DFT results

Experiment gives YMg (Pm-3m) a volume of 27.37 Å³/atom (diffraction). We ran DFT-PBE on CsCl-type YMg and found that its volume is 27.4 A^3/atom.